DFT results

* YAu2 (I4/mmm): r²SCAN E_f -0.92 eV atom⁻¹ [experimental value: formation enthalpy = -253.8 kJ/mol, or -0.8768 eV/atom (high-temperature direct synthesis calorimetry)]
* Na2MnSn3O8 (R3m): HSE E_f -1.72 eV atom⁻¹